Benchmark for Tl2Ca3O6 (Pbam)

Volume: calculated: DFT-r2SCAN 14.12 Å³/atom | expt.: 14.08 Å³/atom (diffraction)